Computed values

In₃AlP₂As₂ (P3m1) (-1.5% uniaxial strain along [1-100]) was studied in DFT (LDA), where its theoretical smallest direct gap equals 0.251 eV.
ZrAuIn2 (P4/mmm) was studied in MACE-MPA-0 (machine-learned potential), where its formation energy equals -0.37 eV/atom.
LaPdZnSi2 (I-4m2) was studied in WC, where its formation energy equals -0.80 eV/atom.
HfSnO4 (I41/amd) was studied in DFT-HSE06, where its theoretical smallest direct gap equals 4.258 eV.
Within DFT (LDA), Al₃P₂As (Imm2) is found to have a lowest optical phonon at the zone centre (negative if imaginary) of 106.9 cm⁻¹, a mean electronic relative permittivity of 8.710 and a long-wavelength refractive index (mean over directions) of 2.951.
KSrTi₂O₆ (P4/mmm) was studied in DFT-PBEsol, where its density equals 4.452 g/cm³, its mean distance to the nearest neighbour equals 2.109 Å, its lattice constant a equals 5.519 Å, its lattice constant c equals 3.899 Å and its mean distance from the Ti site to its 6 nearest neighbours equals 1.951 Å.
Within rVV10, WOF₃ (Cmcm) (+1.6% biaxial strain in the (100) plane) (remark: without LO-TO splitting) is found to have a highest zone-center phonon frequency of 758 cm-1.
2H-AlN (-1.5% biaxial strain in the (11-20) plane) was studied in PET-OMAD-S (machine-learned potential), where its volume equals 10.3 Å³/atom. In experiments on unstrained AlN (P63mc), the volume is 10.43 Å³/atom (diffraction).
Within DFT-PBEsol, HfZr₂N₂ (Immm) is found to have a formation energy of -1.59 eV/atom.
Within DFT-HSE06, Cs₂CdZnP₂ (P6̄m2) is found to have a density of 4.499 g/cm³, a mean distance to the nearest neighbour of 2.925 Å, a lattice constant a of 4.305 Å, a lattice constant c of 11.62 Å and a mean distance from the Cs site to its 12 nearest neighbours of 3.824 Å.
Within PET-OMAD-S (machine-learned potential), Au₃In (Pmmn) (at 9 GPa) (remark: without LO-TO splitting) is found to have a highest zone-center phonon frequency of 186 cm-1.
NbAl (P4/nmm) was studied in BLYP, where its density of states within about 0.2 eV of the Fermi level equals 0.773 states/eV per atom and its mean Fermi velocity equals 3.543 10⁵ m/s.